Calculated properties

Formula; Symmetry; Case; Theory; Remark; Result; experiment
Y8GaAl2; P-1; neutral Al interstitial, 33-atom cell, from the pure elements; DFT (PBEsol); -; formation enthalpy 0.05 eV; -
trigonal SrCaSn; P31m, No. 157; neutral strontium self-interstitial, 27-atom cell, chemical potentials of the pure elements; TM; doubtful: it includes the strain energy of another functional's geometry; formation enthalpy 2.45 eV; -
tetragonal Al2SiTe; I-42d, No. 122; germanium on the aluminum site, site fraction 1/16; DFT (PBEsol); doubtful; computed largest energy gap near the Fermi level 0.520 eV; -
Mg3Y3Ir2Zn; P31m; neutral Y vacancy, 27-atom cell; hybrid DFT (HSE06); -; N(E) within ~0.4 eV of EF 0.517 states/eV per atom; -
In2S3; Pbam; -; DFT (LDA); -; harmonic mean of the directional hole effective masses 0.743 m_0; -
cubic BaSrZnSeO6; F-43m, No. 216; -; hybrid DFT (HSE06); -; electron band mass 0.23 m_0; -
TiWN2; P3m1; (11-20) surface, 7.6 Å film; hybrid DFT (HSE06); -; computed band gap Eg 0.00 eV; -
monoclinic MgSn4ZnO6; Cm, No. 8; -; r2SCAN+D3(BJ); -; harmonic mean of the directional hole effective masses 0.569 m_0; -
LaIr6Sn4; P-6m2; neutral Sn vacancy (9-fold site), 33-atom cell, from the pure elements; hybrid DFT (HSE06); doubtful: it includes the strain energy of another functional's geometry; formation enthalpy 2.87 eV; -
MgGa2GeO6; C2/c; (100) surface, 8.3 Å film; DFT (r2SCAN); -; computed band gap Eg 3.23 eV; -
tetragonal BaGeAs2; I-42d, No. 122; -; N12-SX; -; computed minimum vertical band gap 1.208 eV; -
tetragonal RuPt2Ni2Al5; P4mm, No. 99; neutral platinum vacancy (next to 8 Al, 1 Ni, 4 Pt and 1 Ru), 40-atom cell, chemical potentials of the pure elements; PET-OMat-S (machine-learned potential); -; formation enthalpy 1.91 eV; -
(010) orthorhombic Pb3CdSeTe3 surface; Amm2, No. 38; 22.0 Å thick; hybrid DFT (HSE06); doubtful: the cell's symmetry or starting geometry may have kept it from a lower structure; computed band gap Eg 0.68 eV; -
RbMgIrCl6; P312; -; SevenNet-l3i5 (machine-learned potential); without LO-TO splitting; highest phonon wavenumber at q = 0 (without LO–TO splitting) 317 1/cm; -
(110) tetragonal Au5Ag4Al surface; P4/mmm, No. 123; 4.2 Å thick; PET-MAD-S 1.6 (machine-learned potential); -; specific surface energy 1.00 J/m^2; -
orthorhombic Pd3ZnO6; Cmmm, No. 65; neutral palladium vacancy (4-fold site), supercell of 40 atoms; DFT (r2SCAN); -; "mean radial displacement of the defect's first coordination shell (positive outward) -0.094 angstrom; maximum atomic displacement in the host lattice 0.184 angstrom"; -
monoclinic SrCaSb2O2Se3; Cm, No. 8; -; DFT (r2SCAN); -; "crystallographic density Dx 5.104 g/cm^3; ⟨dNN⟩ 2.361 angstrom; cell parameter a 13.31 angstrom; lattice parameter b 3.986 angstrom; c-axis length 9.369 angstrom; conventional-cell β 123.1 degrees"; -
monoclinic GdBiO3; Cm, No. 8; neutral oxygen vacancy (site 4 of 4), supercell of 30 atoms; DD-RSH-CAM; -; "computed largest energy gap near the Fermi level 2.334 eV; computed energy separation between the highest filled and lowest empty states 2.226 eV; cell spin magnetic moment 42 μB; largest local spin magnetic moment μ_spin 6.982 μB"; undoped GdBiO3 (fluorite-type cubic, Fm-3m): band gap = 2.25 eV (powder, UV-Vis diffuse reflectance)
orthorhombic MoPt2Si3; Pmc21, No. 26; silver on the platinum site (10-fold site), site fraction 1/8; DFT (PBEsol); -; substitutional energy 2.04 eV; -
tetragonal SrMg2Sn2; P4/nmm, No. 129; -; DFT (r2SCAN); -; mean atomic volume 27.9 A^3/atom; -
GeI2; P-3m1; sheet, 4 layers; r2SCAN+rVV10; -; computed minimum vertical band gap 2.312 eV; -
VCdI4; C2/m; sheet, 2 layers; HSE06+D3; -; largest local spin magnetic moment μ_spin 2.680 μB; -
rhombohedral Zn4TeSe3; R-3m, No. 166; -; DFT (LDA); doubtful: it includes the strain energy of another functional's geometry; alloy formation enthalpy from the R-3m parent compounds ZnTe and ZnSe 5.724 meV per atom; -
HfNbCSn; -; (10-10) film, thickness ≈ 8 Å, Ge substituted for the outermost Sn; DFT (r2SCAN); -; computed band gap Eg 0.00 eV; -
orthorhombic BiSF; Pnma, No. 62; sheet, 1L nanosheet; r2SCAN+D3(BJ); -; electron affinity χ 3.80 eV; -
cubic Sr2Ca6IrPd; Fm-3m, No. 225; neutral palladium self-interstitial, 30-atom cell, chemical potentials of the pure elements; MACE-MPA-0 (machine-learned potential); -; formation enthalpy -0.94 eV; -
InGaTe2; -; sheet; hybrid DFT (HSE06); -; valence band maximum below the vacuum level 5.74 eV; -
Ni2AgIn2; P3m1; (11-20) surface, 6.4 Å film; DFT (PBEsol); -; specific surface energy 1.19 J/m^2; -
HfZr2TiTe8; P2/m; sheet, 2 layers; HSE06+D3(BJ); doubtful; N(E) within ~0.2 eV of EF 0.155 states/eV per atom; -
(010) double perovskite Ca2AlTaO6 surface; -; 5.4 Å thick; DFT (r2SCAN); -; specific surface energy 1.36 J/m^2; -
In3GaSe2S2; Pm; neutral In-on-Ga antisite (next to 1 In and 3 S), 32-atom cell; HSE06+D3(BJ); -; "computed largest energy gap near the Fermi level 1.496 eV; computed energy separation between the highest filled and lowest empty states 1.496 eV"; -
(100) orthorhombic Ta2InSe2S2 surface; Imm2, No. 44; 6.8 Å thick; DFT (LDA); -; electron affinity χ 4.56 eV; -